Calculated properties

crystal; space group; theory; result; lab value
SnGeS2Se2; Pm; MACE-MPA-0+D3(BJ) (machine-learned potential); "Voigt–Reuss–Hill shear modulus 17.92 GPa; Young's modulus (Voigt–Reuss–Hill average) 45.90 GPa; Poisson's ratio νH in the Hill approximation 0.281"; -
Al3GaMgO8Zn; R3m; SevenNet-0 (machine-learned potential); "Voigt–Reuss–Hill shear modulus 82.90 GPa; Young's modulus (Voigt–Reuss–Hill average) 215.3 GPa; highest phonon frequency at q = 0 for the cell used in the calculation 712.8 cm^-1; alloy formation enthalpy from the R-3m parent compounds Zn2GaAl3O8 and Mg2GaAl3O8 -1.986 meV per atom"; -
BiCrO3; R32; MACE-MPA-0 (machine-learned potential); "Voigt–Reuss–Hill shear modulus 40.45 GPa; Young's modulus (Voigt–Reuss–Hill average) 111.0 GPa; C11 230.9 GPa; C12 142.9 GPa; C13 113.7 GPa; C33 154.8 GPa"; -
cubic SrTiO3; Pm-3m; PBE; "Voigt–Reuss–Hill shear modulus 107.9 GPa; Young's modulus (Voigt–Reuss–Hill average) 267.2 GPa; C11 313.7 GPa; C12 98.39 GPa; C44 108.0 GPa"; shear modulus = 115 GPa, Young's modulus = 285 GPa, C11 = 319 GPa (cubic perovskite, 298 K), C12 = 102.5 GPa (single crystal, 293 K, ultrasonic), C44 = 125 GPa (cubic perovskite, resonant ultrasound spectroscopy)
ordered Rb0.25Na0.75F; Pm-3m; AM05; "Voigt–Reuss–Hill shear modulus 22.94 GPa; Young's modulus (Voigt–Reuss–Hill average) 57.48 GPa; highest phonon frequency at q = 0 for the cell used in the calculation 337.2 cm^-1; Poisson's ratio νH in the Hill approximation 0.253; longitudinal sound velocity vl (polycrystalline) 4.862 km s⁻¹; shear sound speed (polycrystalline) 2.797 km s⁻¹"; -
AlIn5Ga2N6As2; Imm2; PET-OMat-S (machine-learned potential); "Voigt–Reuss–Hill shear modulus 46.15 GPa; Young's modulus (Voigt–Reuss–Hill average) 119.8 GPa; highest phonon frequency at q = 0 for the cell used in the calculation 532.9 cm^-1; alloy formation enthalpy from the Amm2 parent compounds In3GaN3As and Al3GaN3As 40.22 meV per atom; Poisson's ratio νH in the Hill approximation 0.298; Vickers hardness (empirical model) 6.969 GPa"; -
MoSi6Ta2; C222; PET-MAD-S 1.6 (machine-learned potential); "Voigt–Reuss–Hill shear modulus 144.6 GPa; Young's modulus (Voigt–Reuss–Hill average) 342.1 GPa; Poisson's ratio νH in the Hill approximation 0.183; longitudinal sound velocity vl (polycrystalline) 6.688 km s⁻¹; shear sound speed (polycrystalline) 4.167 km s⁻¹; Debye temperature from elastic wave velocities 568.9 K"; -
In2PSb; P3m1; PET-OMAD-S+D3(BJ) (machine-learned potential); "Voigt–Reuss–Hill shear modulus 19.73 GPa; Young's modulus (Voigt–Reuss–Hill average) 52.78 GPa; C11 80.54 GPa; C12 42.91 GPa; C13 33.01 GPa; C33 109.6 GPa"; -